Ba3Lu4O9 (#155) was studied in r2SCAN+D3(BJ)-ATM, where its volume equals 16 Å³ per atom. Experimentally, Ba3Lu4O9 (R3) has a volume of 16.24 Å³/atom (diffraction).
Within AM05+SOC, Cu2FeGeSe4 (I-42m) is found to have a magnetic moment of 0.0 μB per atom.
Within r²SCAN, SrYZn2Si2 (#164) is found to have a resistivity from phonons at 300 K (in the basal plane) of 35.66 μΩ cm, a resistivity from phonons at 300 K (along c) of 334.7 μΩ cm, an electron-phonon coupling constant λ of 0.312 and an electrons' mean free path at 300 K of 5.630 nm.
Ti2Ir3RhSn2 (C222) was studied in HSE06, where its volume equals 15 Å³ per atom.
In4AlAs4Sb (R3m) was studied in r²SCAN, where its lattice constant a equals 4.332 Å, its lattice constant c equals 52.89 Å, its density equals 5.261 g/cm³ and its mean distance to the nearest neighbour equals 2.608 Å.
Hf2PSe2 (#166) was studied in r2SCAN+D3(BJ), where its formation energy equals -1.5 eV per atom.
Within HSE06, NaLiCdSnS3Se (#1) is found to have a density of 3.530 g/cm³, a mean distance to the nearest neighbour of 2.483 Å, a lattice constant a of 5.768 Å, a lattice constant b of 5.800 Å, a lattice constant c of 7.315 Å and a mean distance from Li to its 4 nearest neighbours of 2.495 Å.
Within LDA (VWN), IrIn6 (#123) (remark: doubtful) is found to have a density of states within about 0.2 eV of the Fermi level of 0.491 states/eV per atom.
Within HSE06, AlLaRu2Ge2 (P4mm) is found to have a formation energy of -0.6 eV per atom.
MgAgZn4Al6 (C2/m) was studied in revTPSS, where its density of states within about 0.4 eV of the Fermi level equals 0.321 states/eV per atom.
Hf2RuCu (#225) (uniaxial strain ε = +0.8% along [110]) was studied in r2SCAN+SOC, where its density of states within about 0.2 eV of the Fermi level equals 0.654 states/eV per atom, its mean Fermi velocity equals 3.656 10⁵ m/s, its energy relative to the unstrained cell equals 0.495 meV/atom and its uniaxial stress, positive in tension equals 1.186 GPa.
Within r²SCAN, BaCdSnO4 (#26) is found to have a mean electronic relative permittivity of 4.093 and a long-wavelength refractive index (mean over directions) of 2.023.
Within PBEsol, hafnium(IV) nitride (Hf3N4) (#12) ((001) biaxial strain, ε∥ = -2.25%, ε⊥ = 0) is found to have a computed smallest direct gap of 0.737 eV. Experiment gives unstrained Hf3N4 (cubic Th3P4 type, I-43d) a band gap of 1.8 eV (nearly direct; spectroscopy combined with theory, soft X-ray spectroscopy).
Within PBEsol, ordered Sn0.25Si0.75 (#187) (remark: without LO-TO splitting) is found to have a highest zone-center phonon of 461 cm⁻¹.
Within r²SCAN, Cr2Ni3Pt3 (#69) is found to have a computed band gap of 0.0 eV.
Bi2Sb2S3Se3 (R3m) was studied in r²SCAN (remark: doubtful: it includes the strain energy of another functional's geometry), where its formation energy equals -0.3 eV per atom.